crystal  symmetry  system  method  remark  result  measured
AgCd$_{2}$AlSe$_{4}$  #8  -3% uniaxial deformation along [100]  DFT-HSE06  -  cell length a 15.00 Å; b-axis length 4.217 Å; unit-cell edge length c 7.422 Å; volumetric mass density 5.253 g/cc; nearest-neighbor distance averaged over all atoms 2.496 Å; shortest Cd nearest-neighbour distance 2.576 Å  -
TeSe$_{2}$  #92  -  r2SCAN+D3(BJ)  -  cell length a 6.272 Å; unit-cell edge length c 9.287 Å; volumetric mass density 5.192 g/cc; nearest-neighbor distance averaged over all atoms 2.582 Å; min. NN distance for Te 2.582 Å  -
V$_{5}$B$_{6}$  #65  -1.2% equibiaxial strain in (001)  DFT-r2SCAN  -  cell length a 2.931 Å; b-axis length 20.89 Å; unit-cell edge length c 3.054 Å; volumetric mass density 5.675 g/cc; nearest-neighbor distance averaged over all atoms 1.960 Å; shortest V nearest-neighbour distance 2.198 Å  V5B6 (Cmmm): a = 2.974 Å (quoted experiment, on the paper's own axes)
PdPtSe2O6  P-1  -  r2SCAN+rVV10  -  cell length a 3.958 Å; b-axis length 5.695 Å; unit-cell edge length c 6.615 Å; volumetric mass density 6.190 g/cc; nearest-neighbor distance averaged over all atoms 1.787 Å; shortest Pd nearest-neighbour distance 2.014 Å  -
LaCoNb2O7Br  P4/mmm  +0.75% biaxial strain in the (001) plane  DFT-r2SCAN  -  cell length a 3.917 Å; unit-cell edge length c 11.76 Å; volumetric mass density 5.300 g/cc; nearest-neighbor distance averaged over all atoms 2.056 Å; shortest Br nearest-neighbour distance 2.769 Å; maximum first-shell bond length around bromine 2.769 Å  -
cobalt phosphoselenide  #14  +1.2% equibiaxial strain in (100)  DFT-HSE06  -  cell length a 5.738 Å; b-axis length 5.614 Å; unit-cell edge length c 5.773 Å; volumetric mass density 6.243 g/cc; nearest-neighbor distance averaged over all atoms 2.250 Å; shortest Co nearest-neighbour distance 2.217 Å  CoPSe (pyrite type, high-pressure modification, Pa-3): density 6.29 g/cm³ (298 K, X-ray density)
Ag2Sn2SiGeSe8  C2  -2% biaxial strain in the (010) plane  DFT-r2SCAN  -  cell length a 8.702 Å; b-axis length 10.84 Å; unit-cell edge length c 8.654 Å; volumetric mass density 4.824 g/cc; nearest-neighbor distance averaged over all atoms 2.426 Å; shortest Ge nearest-neighbour distance 2.370 Å  -
Ta2NbWSe8  Pmm2  +1.5% biaxial strain in the (010) plane  r2SCAN+rVV10  -  cell length a 3.470 Å; b-axis length 12.95 Å; unit-cell edge length c 6.032 Å; volumetric mass density 7.783 g/cc; nearest-neighbor distance averaged over all atoms 2.580 Å; shortest Ta nearest-neighbour distance 2.574 Å  -
Ni3P  I-4  +1.2% uniaxial strain along [001]  DFT-r2SCAN  -  cell length a 8.829 Å; unit-cell edge length c 4.377 Å; volumetric mass density 8.062 g/cc; nearest-neighbor distance averaged over all atoms 2.212 Å; shortest Ni nearest-neighbour distance 2.189 Å; maximum first-shell bond length around nickel 2.969 Å  unstrained Ni3P (I-4): density 7.66 g/cm³ (X-ray); unstrained Ni3P (Ni3P type, I-4): a = 8.948, c = 4.389 Å (XRD)
Hf$_{2}$Mn$_{3}$Fe  #166  -  DFT-r2SCAN  -  cell length a 4.982 Å; unit-cell edge length c 12.01 Å; volumetric mass density 11.15 g/cc; nearest-neighbor distance averaged over all atoms 2.604 Å  -
Al6Si5  R-3c  +1% uniaxial strain along [0001]  DFT-HSE06  -  cell length a 11.24 Å; unit-cell edge length c 11.58 Å; volumetric mass density 2.377 g/cc; nearest-neighbor distance averaged over all atoms 2.461 Å; shortest Si nearest-neighbour distance 2.377 Å; maximum first-shell bond length around silicon 2.602 Å  -
Ag$_{2}$AsOF$_{5}$  #44  +1% equibiaxial strain in (001)  DFT-HSE06  -  cell length a 6.413 Å; b-axis length 7.925 Å; unit-cell edge length c 6.418 Å; volumetric mass density 4.090 g/cc; nearest-neighbor distance averaged over all atoms 1.860 Å; shortest F nearest-neighbour distance 1.769 Å  -
C10H6O6  C2/c  at 0.5 GPa  r2SCAN+D3(BJ)  doubtful: two programs disagree under rVV10  cell length a 12.76 Å; b-axis length 6.574 Å; unit-cell edge length c 10.02 Å; shortest H nearest-neighbour distance 1.011 Å; dilatation ΔV/V -3.342 %  C10H6O6 (C2/c): a = 13.226, b = 6.747, c = 10.358 Å (296 K, X-ray diffraction, on the paper's own axes)
CoNiCu$_{4}$Al$_{4}$  #8  +1% uniaxial deformation along [001]  DFT-r2SCAN  -  cell length a 11.60 Å; b-axis length 4.003 Å; unit-cell edge length c 6.735 Å; volumetric mass density 6.126 g/cc; nearest-neighbor distance averaged over all atoms 2.403 Å; shortest Co nearest-neighbour distance 2.420 Å  -
Ni$_{3}$Au$_{3}$Sn$_{2}$  #6  +1.6% equibiaxial strain in (001)  DFT-r2SCAN  -  cell length a 5.612 Å; b-axis length 4.285 Å; volumetric mass density 13.19 g/cc; out-of-plane strain normal to (001) -2.594 %  -
yttrium platinum borocarbide  #139  +1% uniaxial deformation along [001]  DFT-r2SCAN  -  cell length a 3.767 Å; unit-cell edge length c 10.91 Å; volumetric mass density 10.99 g/cc; nearest-neighbor distance averaged over all atoms 1.937 Å; shortest C nearest-neighbour distance 1.480 Å; maximum first-shell bond length around carbon 1.480 Å  unstrained YPt2B2C (I4/mmm): a = 3.79, c = 10.71 Å
CaPdCuGa$_{2}$  #119  at 2.5 gigapascals  DFT-r2SCAN  doubtful  cell length a 4.231 Å; unit-cell edge length c 9.988 Å  -
TiAgF6  P-1  -  DFT-r2SCAN  -  cell length a 5.046 Å; unit-cell edge length c 5.501 Å; volumetric mass density 4.101 g/cc; nearest-neighbor distance averaged over all atoms 1.904 Å  a = 5.16, b = 5.161, c = 5.675 Å (powder, on the paper's own axes)
TaNb2Mo2W6  Cm  -3% biaxial strain in the (100) plane  DFT-r2SCAN  -  cell length a 16.67 Å; b-axis length 3.093 Å; unit-cell edge length c 6.948 Å; volumetric mass density 15.90 g/cc; nearest-neighbor distance averaged over all atoms 2.681 Å; shortest Mo nearest-neighbour distance 2.667 Å  -
MnFeCo$_{4}$Ga$_{2}$  #160  +3.6% equibiaxial strain in (11$\bar{2}$0)  DFT-PBEsol  -  cell length a 4.067 Å; unit-cell edge length c 40.59 Å; volumetric mass density 8.594 g/cc; nearest-neighbor distance averaged over all atoms 2.419 Å; shortest Ga nearest-neighbour distance 2.411 Å; maximum first-shell bond length around gallium 2.987 Å  -
Hf$_{2}$TiCrN$_{4}$  #25  +1.6% equibiaxial strain in (100)  DFT-PBEsol  -  cell length a 3.058 Å; b-axis length 4.464 Å; unit-cell edge length c 6.175 Å; volumetric mass density 10.11 g/cc; nearest-neighbor distance averaged over all atoms 2.129 Å; shortest N nearest-neighbour distance 2.061 Å  -
UIr2Ge2  I4/mmm  +3% biaxial strain in the (001) plane  DFT-PBEsol  not the ground state  cell length a 4.185 Å; unit-cell edge length c 10.09 Å; volumetric mass density 14.42 g/cc; nearest-neighbor distance averaged over all atoms 2.591 Å; shortest Ge nearest-neighbour distance 2.406 Å; maximum first-shell bond length around germanium 2.474 Å  -
Hg5STe4  Imm2  +2% biaxial strain in the (010) plane  DFT-r2SCAN  -  cell length a 4.663 Å; b-axis length 22.47 Å; unit-cell edge length c 6.539 Å; volumetric mass density 7.492 g/cc; nearest-neighbor distance averaged over all atoms 2.749 Å; shortest Hg nearest-neighbour distance 2.603 Å  -
Hf4BP3  Pm-3m  at 1.5 GPa  DFT-r2SCAN  -  cell length a 5.116 Å; volumetric mass density 10.14 g/cc; nearest-neighbor distance averaged over all atoms 2.558 Å; shortest P nearest-neighbour distance 2.558 Å; maximum first-shell bond length around phosphorus 2.558 Å; dilatation ΔV/V -0.913 %  -